When trigonal PbSiGe₂ (space group P3m1) is calculated with PBE, the volume is 27.1 Å³/atom.
When orthorhombic GeSi₂O₆ (space group C222) (3 GPa) is calculated with SevenNet-0 (machine-learned potential), the volume is 14.5 Å³/atom.
We ran revTPSS on B2 CoAl and found that its volume is 11.2 Å³/atom.
When monoclinic Cd₄SSeTe₂ (space group Pm) (ε_[010] = +0.5%, uniaxial) is calculated with PET-MAD-S 1.6 (machine-learned potential), the volume is 31.1 Å³/atom.
We ran rev-vdW-DF2 on tetragonal TiPdGe (space group P4/nmm) and found that its volume is 16.3 Å³/atom. In experiments on TiPdGe (P-62m), the volume is 15.52 Å³/atom (293 K, diffraction).
When monoclinic LuLa₄Sc₃Si₄ (space group C2/m) (ε_[001] = -0.5%, uniaxial) is calculated with PET-OMAD-S (machine-learned potential), the volume is 24.6 Å³/atom.
We ran revTPSS on beta-tridymite SiO₂ and found that its volume is 17.2 Å³/atom. As measured, it has a volume of 15.23 Å³/atom (diffraction).
We ran SevenNet-l3i5 (machine-learned potential) on rhombohedral CdInGaO₄ (space group R3m) and found that its volume is 13.3 Å³/atom.
When 2H-SiC is calculated with r2SCAN, the volume is 10.3 Å³/atom. Experimentally, SiC (P63mc) has a volume of 10.34 Å³/atom (diffraction).
We ran PBE+D3(BJ) on α-CsPbI₃ (space group Pm3̄m) (1 GPa) and found that its volume is 48.4 Å³/atom. In the lab, CsPbI3 (Pnma) at ambient pressure shows a volume of 44.39 Å³/atom (293 K, diffraction).
We ran LDA on tetragonal GeSb₂Te₄ (space group I4̄m2) (0.5 GPa) and found that its volume is 30.2 Å³/atom.
We ran r²SCAN+SOC on trigonal LaIn₂N₃ (space group P3̄m1) (P3m1 ordering, 33% unlike pairs) and found that its volume is 14.4 Å³/atom.
When ZrTi6N7 (space group C2/m) (-1.6% biaxial strain in the (001) plane) is calculated with GFN1-xTB (tight binding), the volume is 9.1 Å³/atom.
We ran PBE+U on rhombohedral ScCuO₂ and found that its volume is 13.1 Å³/atom. Experiment gives ScCuO2 (R-3m) a volume of 12.75 Å³/atom (diffraction).
We ran PBEsol on rhombohedral Rb₂SeCl₃I₃ (space group R3m) (6 GPa) and found that its volume is 27.5 Å³/atom.
When Cd5ZnP2BiAs (space group Amm2) (-1.5% biaxial strain in the (001) plane) is calculated with MACE-MPA-0 (machine-learned potential), the volume is 26.6 Å³/atom.